DFT results

GaBP2 [R3m], +2% biaxial strain in the (0001) plane
functional: DFT (r2SCAN)
remark: without LO-TO splitting
ω_max(Γ): 727 1/cm

Mo₃VTa₂ [P4/mmm, no. 123]
functional: DFT (PBEsol)
remark: without LO-TO splitting
ω_max(Γ): 302 1/cm

CaB₂TiO₆ [R-3c, no. 167]
functional: DFT (r2SCAN)
remark: without LO-TO splitting
ω_max(Γ): 1231 1/cm

Ag₂PbSe₂ [P-3m1, no. 164]
functional: DFT-LDA
remark: without LO-TO splitting
ω_max(Γ): 178 1/cm

RhPdTi₂La [I4mm, no. 107]
functional: DFT (r2SCAN)
remark: without LO-TO splitting
ω_max(Γ): 264 1/cm

Cd2GaBiO6 [R3]
functional: DFT (r2SCAN)
remark: without LO-TO splitting
ω_max(Γ): 641 1/cm

AlGaNiRu [Pmmm, no. 47]
functional: DFT (PBEsol)
remark: without LO-TO splitting
ω_max(Γ): 374 1/cm

NbIrCuAl [F-43m]
functional: PET-OMat-S (machine-learned potential)
remark: without LO-TO splitting
ω_max(Γ): 269 1/cm

Te2As2Se [R-3m]
functional: rev-vdW-DF2
remark: without LO-TO splitting
ω_max(Γ): 214 1/cm

Sn₇C [Pmm2, no. 25], +1.5% uniaxial strain along [001], other dimensions held
functional: hybrid DFT (HSE06)
remark: without LO-TO splitting
ω_max(Γ): 513 1/cm

tetragonal ZrOS [P4/nmm]
functional: DFT (r2SCAN)
remark: without LO-TO splitting
ω_max(Γ): 572 1/cm

LiRhO2 [Fd-3m]
functional: DFT (PBEsol)
remark: without LO-TO splitting
ω_max(Γ): 523 1/cm

PbTe2 [I4/mcm], +6.75% shear strain between [110] and [001]
functional: hybrid DFT (HSE06)
remark: without LO-TO splitting
ω_max(Γ): 187 1/cm

ZrMg₂N₂ [P-3m1, no. 164], -1% uniaxial strain along [0001]
functional: DFT (r2SCAN)
remark: without LO-TO splitting
ω_max(Γ): 493 1/cm

aluminum niobate [Pnc2, no. 30]
functional: hybrid DFT (HSE06)
remark: without LO-TO splitting
ω_max(Γ): 897 1/cm

BaSr3Zn2 [P4mm]
functional: DFT (r2SCAN)
remark: without LO-TO splitting
ω_max(Γ): 113 1/cm

Zn₃Pt₂Sc [P6/mmm, no. 191]
functional: HISS
remark: without LO-TO splitting
ω_max(Γ): 296 1/cm

Sn₃S₅Te [P31m, no. 157]
functional: rVV10
remark: without LO-TO splitting
ω_max(Γ): 293 1/cm

GaTa₂Si [R3m, no. 160]
functional: DFT (PBEsol)
remark: without LO-TO splitting
ω_max(Γ): 441 1/cm

Al₄InAs₂Sb₃ [Cm, no. 8]
functional: hybrid DFT (HSE06)
remark: without LO-TO splitting
ω_max(Γ): 347 1/cm

Rb2MgCdF6 [Fm-3m]
functional: DFT (r2SCAN)
remark: without LO-TO splitting
ω_max(Γ): 502 1/cm

LaCoZnGa2 [I-4m2]
functional: MACE-MPA-0 (machine-learned potential)
remark: without LO-TO splitting
ω_max(Γ): 207 1/cm

ilmenite-type lithium niobate [R-3, no. 148], +2% biaxial strain in the (11-20) plane
functional: DFT (PBEsol)
remark: without LO-TO splitting
ω_max(Γ): 771 1/cm
measured: unstrained LiNbO3 (R-3): highest zone-centre phonon = 738 cm⁻¹ (powder, Raman scattering)

AlLiCs₂F₆ [P-3m1, no. 164], on the lattice of Cs2LiRhF6
functional: DFT (PBEsol)
remark: without LO-TO splitting
ω_max(Γ): 636 1/cm

Cd₃Mg₂Ca [P4/mmm, no. 123]
functional: MACE-MPA-0 (machine-learned potential)
remark: without LO-TO splitting
ω_max(Γ): 167 1/cm

ordered Mg₀.₅Hg₀.₅O [R-3m, no. 166]
functional: DFT (r2SCAN)
remark: without LO-TO splitting
ω_max(Γ): 679 1/cm

Li3LaBi2 [P-3m1]
functional: DFT (r2SCAN)
remark: without LO-TO splitting
ω_max(Γ): 348 1/cm

ZrHf₂S₄Se₂ [Cm, no. 8]
functional: rVV10
remark: without LO-TO splitting
ω_max(Γ): 300 1/cm

HgZn2CdSSe3 [Cm], -1.5% biaxial strain in the (001) plane
functional: Stillinger-Weber (force field)
remark: without LO-TO splitting
ω_max(Γ): 429 1/cm

Mg2TaN3 [C2/c]
functional: PET-MAD-S 1.6+D3(BJ) (machine-learned potential)
remark: without LO-TO splitting
ω_max(Γ): 771 1/cm

Pb₂Ta₂CGe₃ [Pmm2, no. 25]
functional: DFT (r2SCAN)
remark: without LO-TO splitting
ω_max(Γ): 664 1/cm

Pd2B [Pnnm], -1% uniaxial strain along [001]
functional: HSEsol
remark: without LO-TO splitting
ω_max(Γ): 597 1/cm